In the lab, unstrained PbO (phase not stated) shows a band gap of 2.8 eV. We ran DFT-HSE06 on PbO (Pnma) (-3% biaxial strain in the (100) plane, other dimensions held) and found that its calculated band gap Eg is 2.35 eV.
We ran DFT-HSE06 on Ti5Cr (P-1, triclinic) and found that its formation enthalpy is 0.23 eV atom⁻¹.
We ran DFT-PBEsol on Al2InSe2S2 (Cm, monoclinic) and found that its density of electronic states g(E) within roughly 0.4 eV on either side of the Fermi level is 0.210 states/eV per atom, its Hill-averaged shear modulus GH is 34.63 GPa, its polycrystalline Young's modulus (Hill) is 86.82 GPa, its maximum phonon frequency at Γ (simulation cell) is 338.0 cm-1, its Poisson's ratio (Hill) is 0.254 and its speed of sound (longitudinal, polycrystalline) is 4.769 km s⁻¹.
We ran DFT-r2SCAN on InSn (P63/mmc, hexagonal) and found that its atomic volume is 29.0 Å³ per atom.
We ran DFT-PBEsol on WAs2 (tungsten diarsenide) (C2/m, monoclinic) (+1.2% (010) biaxial strain) and found that its calculated band gap Eg is 0.00 eV.
We ran DD-RSH-CAM on FrCs2I3Br6 (C2/m, monoclinic) (at the lattice parameters of FrCs2I3Cl6) and found that its calculated direct band gap is 3.778 eV.
When Zr2SiGeO8 (I-4m2, tetragonal) (-1% (110) biaxial strain) is calculated with QSGW, the calculated band gap Eg is 8.15 eV.
When Ba2Y2O5 (Ima2, orthorhombic) is calculated with DFT-HSE06, the calculated band gap Eg is 4.16 eV.
Measurements on SrSnP (P4/nmm) find a band gap of 0 eV (a metal, no gap). We ran rVV10 on SrSnP (P4/nmm, tetragonal) and found that its calculated band gap Eg is 0.00 eV.
When MgTaPd6 (P4/mmm, tetragonal) is calculated with DFT-r2SCAN, the density of electronic states g(E) within roughly 0.2 eV on either side of the Fermi level is 0.409 states/eV per atom.
When MgZn2S3 (P3m1, trigonal) (+0.5% (0001) biaxial strain) is calculated with DFT-PBEsol, the frequency of the lowest Γ-point optical mode (negative values denote imaginary frequencies) is 60.10 cm-1.
When BiCuO4 (Cmmm, orthorhombic) (-1% (001) biaxial strain) is calculated with HISS (remark: doubtful: it relaxed to a cell whose proportions differ from the given one's by over 8%), the calculated band gap Eg is 0.00 eV.
We ran DFT-r2SCAN on SrPtSb (P63/mmc) and found that its density of electronic states g(E) within roughly 0.2 eV on either side of the Fermi level is 0.695 states/eV per atom, its orientationally averaged unscreened plasma frequency is 4.658 eV, its intraband plasma frequency ωp (E ∥ ab) is 5.582 eV, its c-axis Drude plasma frequency is 1.670 eV, its product of resistivity and electron mean free path, averaged over directions is 15.63 10⁻¹⁶ Ω m² and its ρλ figure of merit for basal-plane transport is 11.39 10⁻¹⁶ Ω m².
We ran rSCAN on Sn4Si3C (P3m1, trigonal) (+1.5% (0001) biaxial strain) and found that its density of electronic states g(E) within roughly 0.2 eV on either side of the Fermi level is 0.085 states/eV per atom.
When In2Ga3Al2P7 (R3m, rhombohedral) is calculated with DFT-r2SCAN, the atomic volume is 21.9 Å³ per atom.
When CaCuMnGe2 (I-4m2) is calculated with PET-OMat-S (machine-learned potential), the frequency of the lowest Γ-point optical mode (negative values denote imaginary frequencies) is 87.52 cm-1.